Calculated properties

At the DFT (PBEsol) level, NaLiCaBr4 (Cm) (remark: doubtful) shows a longitudinal speed of sound in a polycrystal of 2.658 km/s, a transverse speed of sound in a polycrystal of 1.398 km/s and an elastic Debye temperature of 153.1 K.
According to DFT (PBEsol), Cr3Co5 (Cmmm) has a longitudinal speed of sound in a polycrystal of 7.327 km/s, a transverse speed of sound in a polycrystal of 4.146 km/s and an elastic Debye temperature of 630.9 K.
According to PET-MAD-S 1.6 (machine-learned potential), K$_{2}$PdH$_{6}$ (#225) has a longitudinal speed of sound in a polycrystal of 3.771 km/s, a transverse speed of sound in a polycrystal of 2.250 km/s and an elastic Debye temperature of 302.9 K.
According to DFT (PBEsol), Mg$_{2}$Cd$_{4}$S$_{4}$TeSe (#8) has a longitudinal speed of sound in a polycrystal of 4.146 km/s, a transverse speed of sound in a polycrystal of 1.915 km/s and an elastic Debye temperature of 216.6 K.
At the SevenNet-0 (machine-learned potential) level, Ba2Au (Fd-3m) shows a longitudinal speed of sound in a polycrystal of 2.126 km/s, a transverse speed of sound in a polycrystal of 1.016 km/s and an elastic Debye temperature of 90.26 K.
According to DFT (PBEsol), CsRb3Gd4Se8 (R-3m) has a longitudinal speed of sound in a polycrystal of 3.474 km/s, a transverse speed of sound in a polycrystal of 2.000 km/s and an elastic Debye temperature of 211.2 K.
At the DFT (PBEsol) level, MgZn5GeO8 (Immm) shows a longitudinal speed of sound in a polycrystal of 6.479 km/s, a transverse speed of sound in a polycrystal of 3.351 km/s and an elastic Debye temperature of 514.8 K.
At the DFT (PBEsol) level, Ga$_{3}$Al$_{2}$As$_{3}$Sb$_{2}$ (#8) shows a longitudinal speed of sound in a polycrystal of 4.777 km/s, a transverse speed of sound in a polycrystal of 2.734 km/s and an elastic Debye temperature of 309.2 K.
At the PET-OMat-S (machine-learned potential) level, AlTe (Fm-3m) shows a longitudinal speed of sound in a polycrystal of 4.214 km/s, a transverse speed of sound in a polycrystal of 2.368 km/s and an elastic Debye temperature of 267.8 K.
According to DFT (PBEsol), Cu$_{2}$Al$_{4}$AsPSe$_{4}$ (#21) (remark: doubtful: it relaxed to a cell whose proportions differ from the given one's by over 8%) has a longitudinal speed of sound in a polycrystal of 5.278 km/s, a transverse speed of sound in a polycrystal of 2.748 km/s and an elastic Debye temperature of 329.1 K.
At the DFT (PBEsol) level, Fe$_{2}$Pt$_{2}$Ni$_{5}$ (#12) shows a longitudinal speed of sound in a polycrystal of 5.284 km/s, a transverse speed of sound in a polycrystal of 2.670 km/s and an elastic Debye temperature of 391.2 K.
At the DFT (r2SCAN) level, K2LiAlH6 (Fm-3m) shows a longitudinal speed of sound in a polycrystal of 6.487 km/s, a transverse speed of sound in a polycrystal of 4.080 km/s and an elastic Debye temperature of 589.8 K.
At the DFT (r2SCAN) level, W2CoRuCu3Ni (C2/m) shows a longitudinal speed of sound in a polycrystal of 5.090 km/s, a transverse speed of sound in a polycrystal of 2.392 km/s and an elastic Debye temperature of 343.7 K.
At the SevenNet-l3i5 (machine-learned potential) level, Fe$_{7}$InN$_{2}$ (#225) shows a longitudinal speed of sound in a polycrystal of 6.465 km/s, a transverse speed of sound in a polycrystal of 2.712 km/s and an elastic Debye temperature of 410.6 K.
According to SevenNet-0 (machine-learned potential), AuAg$_{3}$In$_{8}$ (#221) has a longitudinal speed of sound in a polycrystal of 2.593 km/s, a transverse speed of sound in a polycrystal of 0.966 km/s and an elastic Debye temperature of 111.1 K.
According to PET-OMat-S (machine-learned potential), cubic magnesium silicide has a longitudinal speed of sound in a polycrystal of 7.871 km/s, a transverse speed of sound in a polycrystal of 4.818 km/s and an elastic Debye temperature of 569.5 K. When it is measured, the Debye temperature is 570 K (from elastic constants, resonant ultrasound).
According to DFT (PBEsol), MnCuIn$_{2}$ (#123) has a longitudinal speed of sound in a polycrystal of 4.079 km/s, a transverse speed of sound in a polycrystal of 2.059 km/s and an elastic Debye temperature of 270.3 K.
At the DFT (PBEsol) level, CrPdAs (#62) shows a longitudinal speed of sound in a polycrystal of 4.963 km/s, a transverse speed of sound in a polycrystal of 2.322 km/s and an elastic Debye temperature of 316.9 K.
According to DFT (r2SCAN), AlIn$_{2}$As$_{3}$ (#36) has a longitudinal speed of sound in a polycrystal of 4.617 km/s, a transverse speed of sound in a polycrystal of 2.560 km/s and an elastic Debye temperature of 285.1 K.
According to DFT (PBEsol), Sc$_{6}$AsP$_{2}$Sb$_{3}$ (#12) has a longitudinal speed of sound in a polycrystal of 5.407 km/s, a transverse speed of sound in a polycrystal of 3.024 km/s and an elastic Debye temperature of 361.3 K.
According to MACE-MPA-0+D3(BJ) (machine-learned potential), AlInGa3P5 (Cm) has a longitudinal speed of sound in a polycrystal of 5.916 km/s, a transverse speed of sound in a polycrystal of 3.172 km/s and an elastic Debye temperature of 380.2 K.
According to PET-OMat-S (machine-learned potential), In$_{2}$Ga$_{6}$As$_{3}$PSb$_{4}$ (#42) has a longitudinal speed of sound in a polycrystal of 4.115 km/s, a transverse speed of sound in a polycrystal of 2.369 km/s and an elastic Debye temperature of 258.2 K.
According to PET-MAD-S 1.6 (machine-learned potential), PdTl$_{2}$Cl$_{6}$ (#225) has a longitudinal speed of sound in a polycrystal of 2.438 km/s, a transverse speed of sound in a polycrystal of 1.333 km/s and an elastic Debye temperature of 149.4 K.
According to DFT (PBEsol), Sc$_{6}$MgZnO$_{2}$ (#225) has a longitudinal speed of sound in a polycrystal of 7.156 km/s, a transverse speed of sound in a polycrystal of 4.372 km/s and an elastic Debye temperature of 561.6 K.